Simulation summary

formula  symmetry  functional  atomic volume [A^3/atom]  experiment
AgSbO3  C2/m  DFT-r2SCAN  14  AgSbO3 (Fd-3m): volume = 13.44 Å³/atom (298 K, diffraction)
Ti2NbC3  Immm  DFT-r2SCAN  11  -